Q: What does PET-OMat-S (machine-learned potential) give for In₄AlGaSb₆ (space group P3m1, no. 156) (superlattice with 1/1 periodicity)?
A: The C44 is 16.50 GPa.

Q: What does rev-vdW-DF2 give for WMoSe4 (space group P-6m2)?
A: The C44 is 14.07 GPa and the Poisson's ratio (Voigt–Reuss–Hill average) is 0.215.

Q: What does PET-MAD-S 1.6 (machine-learned potential) give for SiGeC6 (space group P-4m2) (1 + 1 superlattice)?
A: The C44 is 292.0 GPa, the Poisson's ratio (Voigt–Reuss–Hill average) is 0.158, the Vickers hardness predicted by an empirical model is 37.95 GPa, the longitudinal sound velocity vl (polycrystalline) is 11.94 km/s, the aggregate shear-wave velocity VS is 7.608 km/s and the Debye temperature (elastic) is 1232 K.

Q: What does GFN1-xTB (tight binding) give for Al₄P₂AsSb (space group I4̄, no. 82)?
A: The C44 is 43.74 GPa, the ω_max(Γ) of the simulation cell is 415.4 cm^-1, the Poisson's ratio (Voigt–Reuss–Hill average) is 0.307, the Vickers hardness predicted by an empirical model is 4.751 GPa, the longitudinal sound velocity vl (polycrystalline) is 5.734 km/s and the aggregate shear-wave velocity VS is 3.024 km/s.

Q: What does PBE give for ordered K₀.₅Na₀.₅Au (space group P4/mmm, no. 123)?
A: The C44 is 12.37 GPa and the ω_max(Γ) of the simulation cell is 164.2 cm^-1.

Q: What does SevenNet-l3i5 (machine-learned potential) give for NaAlS₂ (space group P3m1, no. 156)?
A: The C44 is 7.70 GPa and the ω_max(Γ) of the simulation cell is 573.1 cm^-1.

Q: What does PET-OMat-S (machine-learned potential) give for TiGaAl₂As₄ (space group P4̄m2, no. 115)?
A: The C44 is 21.11 GPa and the ω_max(Γ) of the simulation cell is 361.1 cm^-1.

Q: What does PET-MAD-S 1.6 (machine-learned potential) give for YNbN2Se (space group P-6m2)?
A: The C44 is 51.71 GPa and the ω_max(Γ) of the simulation cell is 806.7 cm^-1.

Task: estimate the MACE-MPA-0 (machine-learned potential) result for Ti2AgLi (space group P4mm).
Answer: C44 27.40 GPa and ω_max(Γ) of the simulation cell 326.3 cm^-1

Task: estimate the SevenNet-0 (machine-learned potential) result for Ba₂NbTiO₆ (space group P4/mmm, no. 123).
Answer: C44 82.00 GPa and ω_max(Γ) of the simulation cell 460.9 cm^-1

Task: estimate the PET-MAD-S 1.6 (machine-learned potential) result for GeNbCSn (space group P3m1) (remark: doubtful: it relaxed to a cell whose proportions differ from the given one's by over 8%).
Answer: C44 25.89 GPa and ω_max(Γ) of the simulation cell 613.6 cm^-1

Task: estimate the MACE-MPA-0 (machine-learned potential) result for Fe4Sb2TeSe (space group P-6m2) (1 + 1 superlattice).
Answer: C44 48.17 GPa, Poisson's ratio (Voigt–Reuss–Hill average) 0.266, longitudinal sound velocity vl (polycrystalline) 3.938 km/s, aggregate shear-wave velocity VS 2.225 km/s and Debye temperature (elastic) 285.9 K

Q: What does MACE-MPA-0 (machine-learned potential) give for CoNiSi₂Ge₂ (space group R3̄m, no. 166) (superlattice with 4/4 periodicity)?
A: The C44 is 48.36 GPa, the Poisson's ratio (Voigt–Reuss–Hill average) is 0.349, the longitudinal sound velocity vl (polycrystalline) is 5.899 km/s, the aggregate shear-wave velocity VS is 2.842 km/s and the Debye temperature (elastic) is 391.8 K.

Task: estimate the PET-OMAD-S (machine-learned potential) result for HfMoCN (space group P3̄m1, no. 164) (superlattice with 2/2 periodicity).
Answer: C44 166.0 GPa, Poisson's ratio (Voigt–Reuss–Hill average) 0.265, longitudinal sound velocity vl (polycrystalline) 6.539 km/s, aggregate shear-wave velocity VS 3.700 km/s and Debye temperature (elastic) 548.8 K

Q: What does PET-MAD-S 1.6 (machine-learned potential) give for Pb₂CSi (space group R3m, no. 160)?
A: The C44 is 23.87 GPa and the ω_max(Γ) of the simulation cell is 448.5 cm^-1.

Task: estimate the MACE-MPA-0 (machine-learned potential) result for InNaO (space group P4/mmm, no. 123).
Answer: C44 31.78 GPa and ω_max(Γ) of the simulation cell 375.9 cm^-1

Q: What does PET-OMat-S+D3(BJ) (machine-learned potential) give for Zn4P2IBr (space group P3m1) (1 + 1 superlattice)?
A: The C44 is 3.26 GPa.

Task: estimate the SevenNet-0 (machine-learned potential) result for LiAgGa₂O₄ (space group P3m1, no. 156) (superlattice with 1/1 periodicity).
Answer: C44 15.51 GPa, Poisson's ratio (Voigt–Reuss–Hill average) 0.382, longitudinal sound velocity vl (polycrystalline) 4.825 km/s, aggregate shear-wave velocity VS 2.107 km/s and Debye temperature (elastic) 303.5 K

Task: estimate the SevenNet-0 (machine-learned potential) result for ThGeTe (space group I4/mmm, no. 139).
Answer: C44 30.73 GPa, ω_max(Γ) of the simulation cell 156.5 cm^-1, Poisson's ratio (Voigt–Reuss–Hill average) 0.329, longitudinal sound velocity vl (polycrystalline) 3.555 km/s, aggregate shear-wave velocity VS 1.793 km/s and Debye temperature (elastic) 198.4 K

In experiments on TiO2 (P42/mnm), the C44 is 124 GPa, the Poisson's ratio is 0.28 (rutile), the longitudinal speed of sound is 9.26 km/s (rutile, polycrystal, Hill average from single-crystal data), the transverse speed of sound is 5.04 km/s (rutile, isotropic polycrystalline average) and the Debye temperature is 778 K (rutile, 295 K, calorimetric, specific heat).
Task: estimate the rigid-ion Morse (force field) result for rutile TiO₂ (space group P4₂/mnm, no. 136).
Answer: C44 134.8 GPa, Poisson's ratio (Voigt–Reuss–Hill average) 0.257, longitudinal sound velocity vl (polycrystalline) 9.762 km/s, aggregate shear-wave velocity VS 5.583 km/s and Debye temperature (elastic) 844.3 K

Task: estimate the PET-OMat-S (machine-learned potential) result for NbW₂CrAs₂ (space group P4mm, no. 99).
Answer: C44 81.95 GPa and ω_max(Γ) of the simulation cell 268.5 cm^-1

Q: What does PET-OMat-S (machine-learned potential) give for AlInMnNi (space group P4/mmm) (2 + 2 superlattice)?
A: The C44 is 78.07 GPa, the Poisson's ratio (Voigt–Reuss–Hill average) is 0.273, the longitudinal sound velocity vl (polycrystalline) is 5.012 km/s, the aggregate shear-wave velocity VS is 2.802 km/s and the Debye temperature (elastic) is 381.6 K.

Q: What does MACE-MPA-0 (machine-learned potential) give for HfTaNb₂C₄ (space group P6̄m2, no. 187) (superlattice with 1/1 periodicity)?
A: The C44 is 108.7 GPa.

Q: What does PBE+D3(BJ) give for HfSeS (space group P3̄m1, no. 164) (superlattice with 2/2 periodicity)?
A: The C44 is 13.23 GPa and the Poisson's ratio (Voigt–Reuss–Hill average) is 0.213.

Q: What does PET-OMat-S (machine-learned potential) give for TiVMo₂N₄ (space group P6̄m2, no. 187) (superlattice with 1/1 periodicity)?
A: The C44 is 181.8 GPa.

Q: What does PET-OMat-S (machine-learned potential) give for MnFeCo (space group I4mm)?
A: The C44 is 124.7 GPa and the ω_max(Γ) of the simulation cell is 258.4 cm^-1.

Q: What does SevenNet-l3i5 (machine-learned potential) give for MgCdZn2O4 (space group P-4m2) (1 + 1 superlattice)?
A: The C44 is 48.78 GPa, the Poisson's ratio (Voigt–Reuss–Hill average) is 0.373, the longitudinal sound velocity vl (polycrystalline) is 5.605 km/s, the aggregate shear-wave velocity VS is 2.520 km/s and the Debye temperature (elastic) is 356.2 K.

Q: What does MEAM (force field) give for MnCo₂Ni (space group P3m1, no. 156)?
A: The C44 is 66.72 GPa, the ω_max(Γ) of the simulation cell is 276.3 cm^-1, the Poisson's ratio (Voigt–Reuss–Hill average) is 0.319, the longitudinal sound velocity vl (polycrystalline) is 5.806 km/s, the aggregate shear-wave velocity VS is 2.995 km/s and the Debye temperature (elastic) is 444.9 K.

Task: estimate the SevenNet-0 (machine-learned potential) result for CoNiAsP (space group P3̄m1, no. 164) (superlattice with 2/2 periodicity).
Answer: C44 37.67 GPa, Poisson's ratio (Voigt–Reuss–Hill average) 0.412, longitudinal sound velocity vl (polycrystalline) 5.430 km/s, aggregate shear-wave velocity VS 2.105 km/s and Debye temperature (elastic) 301.4 K

Q: What does PET-OMat-S (machine-learned potential) give for MgVP₂ (space group P6₃/mmc, no. 194)?
A: The C44 is 57.68 GPa, the ω_max(Γ) of the simulation cell is 369.0 cm^-1, the Poisson's ratio (Voigt–Reuss–Hill average) is 0.315, the longitudinal sound velocity vl (polycrystalline) is 6.550 km/s, the aggregate shear-wave velocity VS is 3.405 km/s and the Debye temperature (elastic) is 449.1 K.

Q: What does PBEsol give for KGeSb (space group P6₃mc, no. 186)?
A: The C44 is 15.12 GPa, the ω_max(Γ) of the simulation cell is 216.3 cm^-1, the Poisson's ratio (Voigt–Reuss–Hill average) is 0.244, the longitudinal sound velocity vl (polycrystalline) is 3.484 km/s, the aggregate shear-wave velocity VS is 2.028 km/s and the Debye temperature (elastic) is 212.3 K.

Task: estimate the PET-OMat-S (machine-learned potential) result for CoPd₂Ni₂ (space group R3m, no. 160).
Answer: C44 66.33 GPa, ω_max(Γ) of the simulation cell 272.6 cm^-1, Poisson's ratio (Voigt–Reuss–Hill average) 0.315, longitudinal sound velocity vl (polycrystalline) 5.295 km/s, aggregate shear-wave velocity VS 2.750 km/s and Debye temperature (elastic) 391.4 K